## Zn₃Al₅ in R3̄m
PBEsol results
remark: doubtful
mean density of states in a window of roughly ±0.2 eV centred on EF: 0.388 states/eV per atom

## Li₂AcBSeS₃ in Cm
PBEsol results
cell volume per atom: 19.0 Å3/atom

## Zr2C in P-31m
r²SCAN+D3(BJ) results
mean density of states in a window of roughly ±0.2 eV centred on EF: 0.942 states/eV per atom

## ordered Ba₀.₅Ca₀.₅AuP in P3̄m1
PBEsol results
enthalpy of formation: -0.93 eV per atom

## ordered Ba₀.₅Sr₀.₂₅Ca₀.₂₅S in P2/m, +1.5% uniaxial strain along [100]
sX-LDA results
cell volume per atom: 27.9 Å3/atom

## CrCu3Se4 in P-43m
r2SCAN results
enthalpy of formation: -0.38 eV per atom

## Sr₂Ag in Pnnm, at 4 GPa
HSE06 results
cell volume per atom: 37.4 Å3/atom

## Y₂AlSi₂ in Immm, +1% biaxial strain in the (001) plane
LDA results
cell volume per atom: 19.6 Å3/atom
experimental value: unstrained Y2AlSi2 (Immm): volume = 20.17 Å³/atom (diffraction)

## ordered K₀.₅Na₀.₅InI₁.₅Br₀.₅ in Pm
r2SCAN results
electron band mass: 0.67 m_e

## Ti₂MoGe₂ in C2/m
r2SCAN results
cell volume per atom: 16.3 Å3/atom

## ordered Sc₀.₂₅Ga₀.₅Al₀.₂₅N in Pmm2, +1% uniaxial strain along [100]
N12 results
cell volume per atom: 11.6 Å3/atom

## Sc3GeO in Pm-3m
PBEsol results
Drude plasma energy ħω_p averaged over directions: 4.546 eV
direction-averaged ρλ: 9.086 10⁻¹⁶ Ω m²
Poisson's ratio (Voigt–Reuss–Hill average): 0.336
polycrystalline longitudinal sound velocity: 6.102 km s⁻¹
polycrystalline shear wave velocity: 3.035 km s⁻¹
ΘD (elastic): 404.4 K

## KMgZnBO₃Br₂ in R3
DSH results
computed bandgap energy: 7.85 eV

## TaTi₂ in Cmmm
PBEsol results
frequency of the lowest Γ-point optical mode (negative values denote imaginary frequencies): -88.38 cm-1

## LuAl2Si2 in P-3m1, -0.8% biaxial strain in the (0001) plane
LDA results
mean density of states in a window of roughly ±0.2 eV centred on EF: 0.322 states/eV per atom

## BaSrAg₂Se₃ in Cm
HSE06 results
ρ_calc: 5.862 g/cm^3
average nearest-neighbor distance ⟨dNN⟩: 2.855 angstrom
cell parameter a: 16.13 angstrom
b lattice parameter: 4.355 angstrom
lattice parameter c: 12.83 angstrom
conventional unit-cell parameter β: 121.6 deg

## PbTa₂O₆ in P4/mmm, +1.5% uniaxial strain along [001]
r²SCAN+rVV10 results
computed minimum direct band gap: 3.020 eV

## InAl₅P₆ in C222
r2SCAN results
cell volume per atom: 21.2 Å3/atom

## BiSe₂ in Ibam
LDA results
remark: without LO-TO splitting
highest optical phonon frequency at Γ: 160 cm-1

## TaW₂Mo in Immm, at 16 GPa
HISS results
computed bandgap energy: 0.00 eV

## KTl₂InF₄ in Pm
PBEsol results
average high-frequency dielectric constant: 4.362
direction-averaged n(0): 2.089

## ordered Ga₀.₆₂₅Al₀.₃₇₅Sb₀.₂₅As₀.₇₅ in Amm2
HSE06 results
average nearest-neighbor distance around As (CN = 4): 2.478 angstrom

## Zn₂GaAl₂ in I4/mmm
PBEsol results
enthalpy of formation: 0.13 eV per atom

## CdScAsS in R3m
PBEsol results
mh* (harmonic average over directions): 1.529 m_e
isotropic shear modulus μ (Hill approximation): 10.82 GPa
aggregate Young's modulus Y (VRH): 30.54 GPa
C11: 72.21 GPa
C12: 46.62 GPa